Simulation summary

- CaLaO₆SbSr (Pc): r²SCAN per-atom electron population of the occupied La(5d) states 1.2, centre of gravity of the occupied La 5d states with respect to the top of the valence band -1.97 eV, per-atom electron population of the occupied La(4f) states 0.2, centre of gravity of the occupied La 4f states with respect to the top of the valence band -1.19 eV, per-atom electron population of the occupied Sb(5s) states 0.7, centre of gravity of the occupied Sb 5s states with respect to the top of the valence band -6.94 eV
- SrAlO(BO3) (Pccn): HSE calculated bandgap energy 6.04 eV
- As₂CuO₆ (C2/m): r²SCAN shear modulus 56.7 GPa, Young's modulus E 152 GPa, Poisson's ratio ν 0.34, theoretical density 5.75 g/cc, incompressibility K 136 GPa, universal anisotropy index A^U 6.5
- MoO₃ (molybdenum(VI) oxide) (Pc): r²SCAN+rVV10 mean atomic volume 12.9 A^3/atom; vs experimental value: MoO3 (Pnma): volume 12.68 Å³/atom (293 K, diffraction)
- F₂O₆P₂Pa (P-3m1): r²SCAN+rVV10 energy above the hull (EAH) 12 meV atom⁻¹, crystal binding energy relative to isolated atoms 5.97 eV atom⁻¹, theoretical density 4.67 g/cc, formation energy with SOC -2.986 eV atom⁻¹
- Al₂CaO₆Si (Cc): r²SCAN compression modulus 146 GPa
- La2YScSb4 (P2/m): r²SCAN+rVV10 DOS at the Fermi level 0.11 per eV per atom
- NaP₂S₆Sb (P2₁/c): r²SCAN valence band DOS mass 3.1 m_0, N_V (300 K) 1.4e+20 cm⁻³, splitting of the top two valence bands 0.00 eV
- C₂Ga₂TaV₃ (P3m1): r²SCAN ΔE_f -0.57 eV atom⁻¹
- O₁₀P₃V₂ (P2₁/m): HSE largest absolute integrated magnetization in any V atomic sphere 1.86 Bohr magnetons
- P₈Sr₅ (C2/m): r²SCAN+rVV10 shifted to the HSE06 gap refractive index at 589 nm approximately along c* 3.37, real part of the refractive index at 589 nm with the electric field 7° off the a axis 3.44, RI at 589 nm (along b) 3.45
- Au₃Ge₄IrSr₂ (P-4m2): r²SCAN average atomic basin volume of strontium from Bader analysis 18.3 Å^3, average atomic basin volume of iridium from Bader analysis 24.1 Å^3, average atomic basin volume of gold from Bader analysis 24.9 Å^3, average atomic basin volume of germanium from Bader analysis 18.2 Å^3
- Hg₂Te₃Zn (Cc): r²SCAN+rVV10 electron effective mass in a direction tilted 10 degrees from the a axis 0.028 m_0, effective mass of electrons in the plane perpendicular to that direction 0.030 m_0
- B₄Ni₄Sc (P4₂/nmc): r²SCAN d_NN(B–B) 1.72 Å, Ni–B nearest-neighbor distance 2.05 Å, Sc–Ni nearest-neighbor distance 2.79 Å
- Hf3TiN (Pm-3m): r²SCAN shear modulus 91.9 GPa, Young's modulus E 230 GPa, Poisson's ratio ν 0.25, theoretical density 11.3 g/cc, incompressibility K 155 GPa, universal anisotropy index A^U 0.08
- Y2Ag2USe6 (P-1): r²SCAN+rVV10 width of the fully spin-polarized energy window below the VBM 0.45 eV, energy separation between the spin-up and spin-down conduction band minima 0.62 eV